Simulation summary

We ran PBEsol on barium tantalum niobium oxide (BaTa₂Nb₅O₉) (P4/mmm, No. 123) and found that its mass per unit volume is 8.57 g/cm³, its energy relative to competing phases is -11 meV per atom and its N(E_F) is 0.27 per eV per atom. When Ce₂Pb₂N₂Se₃ (R3̄m, No. 166) (temperature: 600, bands: hse06, carriers: electrons, doping: 19) is calculated with strained cells' levels (r2SCAN, without spin-orbit coupling), the conduction-band deformation potential is 1.7 eV. We ran r2SCAN on nickel thorium telluride (NiTh₂Te₆) (Pm, No. 6) and found that its middle plasma frequency divided by the lowest is 4.0. We ran r2SCAN on scandium hafnium carbide (ScHf₅C₆) (P4/mmm, No. 123) and found that its atomic volume is 12.5 Å3/atom. We ran r2SCAN on MgCaNaSbSe (P3m1, No. 156) and found that its formation energy is -1.23 eV atom⁻¹. We ran r2SCAN on NiGeSe (P2₁3, No. 198) and found that its total magnetic moment per atom is 0.00 μ_B/atom. When RbNaMo2O4 (P2/m) is calculated with Boltzmann equation in r2SCAN+U, the wave-like tunneling fraction of the lattice thermal conductivity at 300 K from the Boltzmann transport equation with r2SCAN+U is 8.84 % and the mean relative phonon linewidth at 300 K (r2SCAN+U) is 4.8 %. We ran r2SCAN on CsSnBi (P-4m2) and found that its LTC in the direction of easiest heat flow at 300 K from the phonon Boltzmann equation at the r2SCAN level is 0.22 W m-1 K-1. We ran r2SCAN on the Ta-Re-Mn compound TaRe₂Mn (Fm3̄m, No. 225) and found that its largest atom-resolved magnetic moment is 3.17 μ_B, its magnetization is 0.43 T, its magnitude of the spin polarization at the Fermi level is 63 % and its magnetic energy difference ΔE = E_other − E_FM (lowest-energy other order) is 43 meV per magnetic atom. We ran r2SCAN on InZnLiAsP (P3m1, No. 156) and found that its mass per unit volume is 4.83 g/cm³, its energy relative to competing phases is 59 meV per atom and its crystal binding energy relative to isolated atoms is 2.83 eV atom⁻¹. When Ge₃Te₄ (R3̄m, No. 166) (start: r²SCAN) is calculated with G0W0@r2SCAN, the G0W0 electron lifetime at 2 eV is 17.1 fs, the G₀W₀ IMFP for 2 eV electrons is 9.5 nm, the G0W0 hole lifetime at 2 eV is 4.4 fs, the hole λ_inel (2 eV, G₀W₀) is 3.1 nm and the G₀W₀ IMFP for 5 eV electrons is 1.8 nm. When lithium magnesium tin selenide (Li₂MgSnSe₄) (I4̄m2, No. 119) is calculated with r2SCAN+rVV10, the formation energy is -1.02 eV atom⁻¹. When the (20-21) surface of C40 TaSi2 (P6222) is calculated with r2SCAN+rVV10, the surface energy γ is 2.60 J/m2. When Rb4NaLu3Ta2O12 (P21) is calculated with r2SCANh, the formation energy is -2.95 eV atom⁻¹. When hafnium tantalum silicide (HfTaSi) (Fmmm, No. 69) is calculated with r2SCAN, the total magnetic moment per atom is 0.00 μ_B/atom. When cesium indium antimonide (CsIn₂Sb₂) (Immm, No. 71) is calculated with r2SCAN+rVV10, the total magnetic moment per atom is 0.00 μ_B/atom. When BaFe3PtSb12 (R-3) (temperature: 300, grain: 50) is calculated with Boltzmann equation in PET-MAD, on a structure that the potential relaxed and DFT didn't, the coherence fraction κ_C/κ_L at 300 K (MLIP, BTE) is 2.34 %, the τ_4ph⁻¹/τ_tot⁻¹ for heat-carrying phonons at T = 300 K (machine-learned potential, Boltzmann equation) is 4.6 %, the mean free path above which phonons carry half of the heat at 300 K (Boltzmann transport, machine-learned potential) is 123.6 nm, the a-axis lattice thermal conductivity at 300 K (BTE, machine-learned potential) is 7.39 W m-1 K-1, the κ_L along b at 300 K (BTE, MLIP) is 7.39 W m-1 K-1 and the MLIP-based BTE lattice thermal conductivity along c at 300 K is 7.48 W m-1 K-1. We ran r2SCAN on Tl2Ru2O7 (Fd-3m) and found that its formation energy is -1.04 eV atom⁻¹. We ran r2SCAN on the Ni-In-Ga-Sn compound Ni₉In₆Ga₂Sn (P6/mmm, No. 191) and found that its ρ_ph(300 K) along the most conductive axis is 3.49 μΩ-cm, its ρ_max/ρ_min over crystal directions is 7.02, its r2SCAN electron-phonon resistivity at 77 K in the Ziman approximation is 1.24 μΩ-cm, its r2SCAN phonon-limited TCR at 300 K is 0.363 % per K, its r2SCAN Drude scattering time τ at 300 K is 23.4 fs and its r2SCAN plasma frequency is 5.07 eV. We ran r2SCAN with the gap of HSE06, with independent particles on Hf2CoRhSb2 (I-42d) and found that its extinction coefficient k of the film at 365 nm is 2.61 and its index of refraction of the film at 365 nm is 4.27. We ran HSE06 on Sb₂SeS₂ (R3m, No. 160) and found that its theoretical electronic band gap is 0.66 eV. Experimentally, Sb2SeS2 (alloy, Pnma) has a band gap of 1.42 eV (film, optical transmission). When the YGd₂H₃O₃(010) surface (Imm2, No. 44) is calculated with r2SCAN, the E_vac − E_VBM is 5.10 eV. We ran HSE06+D3 on TeO2 (Pbcn) and found that its atomic volume is 16.4 Å3/atom. In experiments on TeO2 (P41212), the volume is 14.70 Å³/atom (diffraction). When SnGeSi₄ (P3̄m1, No. 164) is calculated with r2SCAN, the average sound velocity v_m is 4.25 km s⁻¹, the max. P-wave velocity V_P over all directions is 6.85 km s⁻¹, the min. single-crystal sound speed (all directions) is 3.36 km s⁻¹, the longitudinal acoustic impedance of the polycrystalline aggregate is 23.6 MRayl and the Cahill's glass limit of the phonon thermal conductivity at 300 K is 0.86 W m-1 K-1. When potassium copper oxide (KCuO₂) (P4/mbm, No. 127) (temperature: 300) is calculated with Boltzmann equation in r2SCAN+U, the directionally averaged κ_L at 300 K (BTE, r2SCAN+U) is 12.46 W m-1 K-1, the lattice thermal conductivity along the least conductive direction at 300 K (r2SCAN+U) is 3.13 W m-1 K-1, the κ_L,max/κ_L,min (r2SCAN+U, 300 K) is 10.0, the mean relative phonon linewidth at 300 K (r2SCAN+U) is 2.9 % and the wave-like tunneling fraction of the lattice thermal conductivity at 300 K from the Boltzmann transport equation with r2SCAN+U is 2.33 %. We ran r2SCAN on the (121) surface plane of sodium barium bromide (NaBaBr₃) (Pnma, No. 62) and found that its E_vac − E_VBM is 6.60 eV. When calcium beryllium fluoride (CaBeF₄) (I4₁/a, No. 88) (temperature: 300) is calculated with Boltzmann equation in PET-MAD, on a structure that the potential relaxed and DFT didn't, the orientationally averaged κ_ph at T = 300 K from the BTE with MLIP force constants is 5.15 W m-1 K-1, the lattice thermal conductivity along the most conductive direction at 300 K from the Boltzmann transport equation with a machine-learned potential is 5.86 W m-1 K-1, the lowest principal lattice thermal conductivity (LTC) at 300 K from a phonon BTE calculation with a machine learning potential (MLP) is 3.72 W m-1 K-1, the ratio of maximum to minimum directional lattice thermal conductivity at 300 K from the Boltzmann transport equation with a machine learning interatomic potential is 1.58, the average lattice thermal conductivity without isotope scattering at 300 K from the Boltzmann transport equation with a machine-learned interatomic potential is 5.16 W m-1 K-1 and the mode-averaged relative phonon linewidth ⟨Γ/ω⟩ (MLFF + BTE, 300 K) is 2.14 %. We ran r2SCAN on the Fe-Co-Pd compound Fe₄CoPd (P3m1, No. 156) and found that its total magnetic moment per atom is 2.33 μ_B/atom. When Zr₄TeS₁₁ (Pm, No. 6) is calculated with r2SCAN+rVV10, the atomic volume is 21.9 Å3/atom. We ran r2SCAN+rVV10 on strontium selenide (SrSe₃) (P4₂/ncm, No. 138) and found that its total magnetic moment per atom is 0.00 μ_B/atom. We ran r2SCAN on Cu₂BN (P3̄m1, No. 164) and found that its plasma energy along the a direction is 6.61 eV, its plasma frequency along the b axis is 6.61 eV and its c-axis plasma frequency is 0.03 eV. We ran HSE06 on TlSbTe₂ (R3̄m, No. 166) and found that its theoretical smallest direct band-gap energy E_g,dir is 0.32 eV.